Simulation summary

[r²SCAN+rVV10] KMg4Sb3 (space group R-3m): calculated band-gap energy = 0.95 eV
[r²SCAN+rVV10] cubic perovskite AgF₃Ni: crystallographic density D_x = 6.18 g/cm^3, E_hull (compound itself excluded from the hull) = 20 meV per atom, atomization energy per atom = 3.97 eV per atom
[DFT-PBE] hexagonal Ga₃Sc₅ (space group P6₃/mcm): formation enthalpy = -0.52 eV per atom; vs expt.: formation enthalpy = -475.2 kJ/mol, or -0.6156 eV/atom (powder, 298 K, direct synthesis calorimetry)
[DFT (r2SCAN)] tetragonal Ca₂Ge₄Mn₄Th (space group I4/mmm): max. atomic moment = 3.68 Bohr magnetons, saturation magnetisation μ_0M_s = 0.00 T, absolute spin polarisation at the Fermi level = 0.0 %, energy change from FM to the most stable non-FM ordering = -165 meV per magnetic atom
[r²SCAN+U, with Eu²⁺ and U = 5 eV] monoclinic EuNaO₄P (space group C2/m): lowest-lying empty 4f level position calculated with r2SCAN + Hubbard U = 13.1 eV, position of the highest occupied 4f level (r2SCAN+U) = 2.5 eV
[r²SCAN+rVV10] monoclinic Cl₆LuY (space group P2₁/c): crystallographic density D_x = 3.58 g/cm^3, atomization energy per atom = 4.73 eV per atom
[DFT (r2SCAN)] monoclinic BaNi₂O₄Sr (space group C2/m): max. atomic moment = 1.21 Bohr magnetons, saturation magnetisation μ_0M_s = 0.00 T, energy change from FM to the most stable non-FM ordering = -313 meV per magnetic atom
[DFT-PBE] tetragonal F₄FeTl (space group I4₁/a): calculated minimum direct band gap = 2.03 eV
[hybrid DFT (HSE06)] tetragonal N₂NaV (space group I4̄2d): calculated minimum direct band gap = 2.55 eV
[DFT (r2SCAN)] tetragonal Cr₂O₆Sb (space group P4₂/mnm): max. atomic moment = 2.11 Bohr magnetons, saturation magnetisation μ_0M_s = 0.63 T, absolute spin polarisation at the Fermi level = 100 %
[r²SCAN+rVV10] trigonal AsRuTi (space group P31m): formation enthalpy = -0.79 eV per atom
[r²SCANh] orthorhombic AgCsF₆Mn (space group Imma): crystallographic density D_x = 4.57 g/cm^3
[hybrid DFT (HSE06)] tetragonal Cs₂ISn (space group I4̄): calculated band-gap energy = 1.64 eV
[DFT (r2SCAN)] orthorhombic Cu₃O₄ (space group Pnnm): V/N = 11.3 Å³/atom
[PBE+U] monoclinic Ba₂CoO₇Si₂: crystallographic density D_x = 4.51 g/cm^3
[DFT (r2SCAN)] rhombohedral CsHg₃InRb (space group R3m): V/N = 34.0 Å³/atom